Crystal	Symmetry	Case	experiment	Theory	Remark	Result
WNb2C3	P-3m1	+2% equibiaxial strain in (0001)	-	PBEsol	-	density of states within about 0.2 eV of the Fermi energy 0.417 states/eV per atom
GaAlN2O8	C2	-	-	PBE	-	m_e* 0.64 m0
FeNiB2	Pmn2_1	+2% biaxial strain in (001), no Poisson relaxation	-	LDA	doubtful	density of states within about 0.2 eV of the Fermi energy 0.292 states/eV per atom
cuprite copper(I) oxide	-	-	-	rigid-ion Morse (force field)	-	lowest optical-branch frequency at the BZ center (negative for an imaginary mode) -32.35 cm⁻¹
CoRu	P6_3/mmc	-	-	BLYP	-	elastic constant C13 130.4 GPa; elastic constant C33 390.0 GPa; elastic constant C44 95.74 GPa; largest local magnetic moment (spin contribution) 1.327 Bohr magnetons; ν_H 0.294; longitudinal sound speed in the polycrystalline material 5.976 km s⁻¹
BeCd2HgSe4	Pmm2	-	-	PET-OMat-S (machine-learned potential)	-	volume per atom 26 Å³/atom
Pt2SbAs	P-6m2	-2% equibiaxial strain in (0001)	-	PBEsol	-	energy relative to the unstrained structure 9.163 meV per atom; direction-averaged in-plane stress σ_ip (positive for tension) -3.427 GPa
B2NAs	P-6m2	-	-	rev-vdW-DF2	-	volumetric mass density 3.383 g/cm3; average nearest-neighbor distance ⟨d_NN⟩ 1.766 Å; unit cell dimension a 3.059 Å; average distance from the As site to its 3 nearest neighbors 1.766 Å
AgAlB4C4	P2/m	-	-	PET-MAD-S 1.6 (machine-learned potential)	-	lowest optical-branch frequency at the BZ center (negative for an imaginary mode) 47.20 cm⁻¹
TaV2C3	P-6m2	at the lattice parameters of TaNb2C3	-	PBE	-	density of states within about 0.4 eV of the Fermi energy 0.657 states/eV per atom
cadmium(II) oxide	Fm-3m	-	formation enthalpy -61.7 kcal/mol, or -1.34 eV/atom (monteponite, 298 K)	SevenNet-0 (machine-learned potential)	doubtful: it includes the strain energy of another functional's geometry	ΔH_f -1.0 eV/atom
Bi3AlO6	R3	+1.5% biaxial strain in the (0001) plane	-	PET-OMAD-S+D3(BJ) (machine-learned potential)	-	volume per atom 14 Å³/atom
epsilon-FeSi	P213	-	band gap 0.06 eV (electrical transport)	PBEsol	doubtful: the gap is so narrow that the bands may be crossed or inverted	computed energy band gap 0.1 eV
MgCd2S3	P6_3mc	-	-	r2SCAN	-	volume per atom 25 Å³/atom
KCrSe2	R-3m	+1% equibiaxial strain in (0001)	-	PBE	-	volume per atom 24 Å³/atom
high-temperature clinoenstatite (magnesium metasilicate)	C2/c	+3% equibiaxial strain in (001)	-	r2SCAN	-	direction-averaged in-plane stress σ_ip (positive for tension) 5.563 GPa
Pb5SnS4Se2	C2/m	-	-	PBE	doubtful: the gap is so narrow that the bands may be inverted	hole effective mass m_h* harmonically averaged over directions 0.122 m0
Li3Zn	I4/mmm	-	-	PET-MAD-S 1.6 (machine-learned potential)	-	lowest optical-branch frequency at the BZ center (negative for an imaginary mode) 167.8 cm⁻¹
B2 RuAl	Pm-3m	at 3 GPa	-	PBE	-	density of states within about 0.2 eV of the Fermi energy 0.803 states/eV per atom; mean Fermi velocity ⟨v_F⟩ 5.506 10⁵ m/s
W2Mo	P-3m1	+3% biaxial strain in (0001), no Poisson relaxation	-	PBE	-	lowest optical-branch frequency at the BZ center (negative for an imaginary mode) 142.3 cm⁻¹
Sr2NiAsO6	Fm-3m	-	-	PBE+U	-	magnetic moment per atom 0.0 μ_B/atom
Ge2WCrTe6	-	2D form, biaxial strain ε_∥ = +1.2%	-	PET-OMat-S (machine-learned potential)	-	energy relative to the unstrained structure 2.291 meV per atom; avg. in-plane σ_2D (tension > 0) 0.696 N/m
WCrS2Se2	P3m1	-	-	r2SCAN	doubtful: the gap is so narrow that the bands may be crossed or inverted	computed energy band gap 0.1 eV
LN	P4mm	+3.38% shear, axes [001] and [110]	unstrained LiNbO3 (R3c): optical gap 3.83 eV (optical absorption)	GW (G0W0@PBE)	-	computed energy band gap 3.4 eV
YGaN2	P3m1	-1.2% equibiaxial strain in (0001)	-	r2SCAN	-	⟨ε_∞⟩ 6.486
SrEuRu4Al6	P6/mmm	-	-	PBEsol	-	ΔH_f -0.4 eV/atom
GeHf2O6	C222	-	-	GLLB-SC	-	computed energy band gap 8.4 eV
InGaSSe	R3m	-	-	PBE+D3(BJ)	-	unit cell dimension a 3.820 Å; c-axis lattice parameter 23.99 Å; volumetric mass density 4.857 g/cm3; average nearest-neighbor distance ⟨d_NN⟩ 2.507 Å; minimum first-shell distance around S 2.523 Å; maximum distance from S to its first-shell neighbors 2.523 Å
Sn2PbSi	R3m	at the lattice parameters of Sn2GeSi	-	LDA	-	density of states within about 0.2 eV of the Fermi energy 0.085 states/eV per atom
GaAl2P3	Cmc21	Cmc21 order with 44% unlike pairs	-	MACE-MPA-0 (machine-learned potential)	-	volume per atom 21 Å³/atom
MgMnTe2	P-4m2	-	-	PET-OMat-S (machine-learned potential)	-	volume per atom 33 Å³/atom
CdZnTe2	P3m1	-	-	LDA	-	hole effective mass m_h* harmonically averaged over directions 0.187 m0